Simulation summary

crystal; space group; case; observed; theory; remark; result
B1 magnesium selenide; -; hafnium-on-magnesium substitution (Hf_Mg), 1 of 16 replaced; undoped MgSe (zincblende, F-43m): band gap 4.0 eV; HSE06; doubtful: the moment doesn't fit the electron count, so bands are partly filled on this k-mesh; "theoretical widest gap near the Fermi level 2.626 eV; theoretical gap between filled and empty levels 0.000 eV; net spin moment of the cell 1.25 μB; largest spin moment on one atom 0.686 μB"
zinc molybdate (ZnMoO4); P2/c; -; band gap 3.22 eV (wolframite); HSE06; -; "theoretical widest gap near the Fermi level 3.722 eV; theoretical gap between filled and empty levels 3.722 eV"
HgRb2SnTe4; I-42m; -; -; PBEsol; -; "theoretical widest gap near the Fermi level 0.466 eV; theoretical gap between filled and empty levels 0.466 eV"
Ag2Se3Sn; Cm; vanadium-on-tin substitution, 1 of 6 replaced; undoped Ag2Se3Sn (phase not stated): band gap 0.81 eV (293 K, photoelectric measurements); HISS; -; "theoretical widest gap near the Fermi level 1.485 eV; theoretical gap between filled and empty levels 1.485 eV; net spin moment of the cell 1 μB; largest spin moment on one atom 1.290 μB"
chalcopyrite magnesium silicon phosphide; -; antimony-on-silicon substitution (Sb_Si), 1 of 16 replaced; undoped MgSiP2 (I-42d): band gap 2.2 eV; HSE06; -; "theoretical widest gap near the Fermi level 1.896 eV; theoretical gap between filled and empty levels 0.000 eV"
BrINbSe2; P-1; tellurium-on-iodine substitution (Te_I), 1 of 6 replaced; -; rVV10; -; "theoretical widest gap near the Fermi level 0.419 eV; theoretical gap between filled and empty levels 0.086 eV"
geikielite (MgTiO3); R-3; Na substituting for Ti, 1 in 8; undoped MgTiO3 (R-3): band gap 3.7 eV (298 K); r2SCAN; -; "theoretical widest gap near the Fermi level 2.566 eV; theoretical gap between filled and empty levels 0.976 eV"
RbLiCdS2; I-4m2; Pd substituting for Li, 1 in 5; -; r2SCAN; -; "theoretical widest gap near the Fermi level 1.729 eV; theoretical gap between filled and empty levels 0.370 eV"
Al3As3GaSb; Amm2; -; -; DD-RSH-CAM; -; "theoretical widest gap near the Fermi level 0.974 eV; theoretical gap between filled and empty levels 0.974 eV"
Al3As5In3P; P1; neutral vacancy on the indium sublattice (V_In) (site 3 of 3), cell size N_atoms = 36; -; HSE06; -; "theoretical widest gap near the Fermi level 1.237 eV; theoretical gap between filled and empty levels 0.000 eV"
Sc4In3AlN8; Pmm2; -; -; SCAN0; -; "theoretical widest gap near the Fermi level 2.470 eV; theoretical gap between filled and empty levels 2.470 eV"
Ba2ThCu2S5; C2/m; -; band gap 1.86 eV (single crystal, single-crystal optical measurement); HSE06; -; "theoretical widest gap near the Fermi level 1.744 eV; theoretical gap between filled and empty levels 1.744 eV"